{"formula": "tetragonal In2AsSb", "sg": "P-4m2", "case": "cell parameters taken from In2PSb", "xc": "PET-OMAD-S (machine-learned potential)", "c44 [GPa]": 29.10, "Poisson's ratio (Voigt–Reuss–Hill average)": 0.342, "isotropic aggregate VP [km/s]": 3.879, "S-wave velocity of the polycrystalline material [km/s]": 1.903, "θD from elastic constants [K]": 205.4}
{"formula": "B2 YZn", "sg": "Pm-3m", "xc": "DFT-PBE", "c44 [GPa]": 41.82, "Poisson's ratio (Voigt–Reuss–Hill average)": 0.271, "isotropic aggregate VP [km/s]": 4.292, "S-wave velocity of the polycrystalline material [km/s]": 2.407, "θD from elastic constants [K]": 280.2, "observed": "C44 47.3 GPa (single crystal, single-crystal measurement), Debye temperature 307 K (from the elastic constants, on a single crystal)"}